First-principles data

We ran DFT-r2SCAN on Fe₇InN₂ [No. 225] and found that its volume is 11.4 Å³ per atom.
When Mg₄Fe₃O₈ [No. 71] is calculated with r2SCAN+U, the volume is 10.0 Å³ per atom.
We ran DFT-PBE on U₄Rh₂C₃ [No. 123] and found that its largest atomic moment is 1.65 μB, its magnetisation is 0.00 T, its size of the spin polarisation at Fermi level is 0.0 % and its lead of parallel spins over the best other order is -3 meV per magnetic atom.
We ran DFT-r2SCAN on MoTcRuZn [No. 129] and found that its magnetic moment is 0.00 μB per atom.
When Li₅BO₄ [No. 61] is calculated with r2SCAN+rVV10, the volume is 7.8 Å³ per atom.
We ran r2SCAN+rVV10 on Sb₂O₃ [No. 11] and found that its formation energy is -1.38 eV per atom. In experiments on Sb4O6 (phase not stated), the formation enthalpy is -344 kcal/mol (298 K).
We ran r2SCAN+rVV10 on Pd₃Te₄ [No. 166] and found that its volume is 23.3 Å³ per atom.
We ran DFT-r2SCAN on Ba₂CoNpO₆ [No. 225] and found that its magnetic moment is 0.40 μB per atom.
When BiTaO₄ [No. 36] is calculated with r2SCANh, the calculated least direct gap is 4.31 eV, the density is 9.11 g/cm³ and the energy above competing phases is 25 meV/atom. In experiments on BiTaO4 (P-1), the band gap is 2.77 eV (powder, UV-visible diffuse reflectance). In experiments on BiTaO4 (phase not stated), the density is 9.149 g/cm³ (from XRD lattice parameters).
We ran DFT-r2SCAN on HfPtGa [No. 194] (non-spin-polarized) and found that its density is 14.58 g/cm³, its cohesive energy is 5.89 eV/atom and its states at Fermi level is 0.55 per eV per atom.
We ran DFT-r2SCAN on Ti₆PdCd₂ [No. 139] (non-spin-polarized) and found that its bulk modulus is 119 GPa.
When MoBe₂₂ [No. 227] (compare: mixture) is calculated with LDA against the same mixture, the energy in LDA above the mixture of its competing phases is 27 meV per atom.
When Ag₂SnSe₃ [No. 44] is calculated with r2SCAN+rVV10, the volume is 27.3 Å³ per atom.
When Ca₂TlN [No. 63] is calculated with r2SCAN+rVV10, the calculated band gap is 0.00 eV.
We ran DFT-HSE06 on Re3Te4Cl [P-1] and found that its calculated least direct gap is 1.27 eV.
We ran r2SCAN+rVV10 on Mn₅Be₄Ga₃ [No. 123] and found that its magnetic moment is 0.24 μB per atom.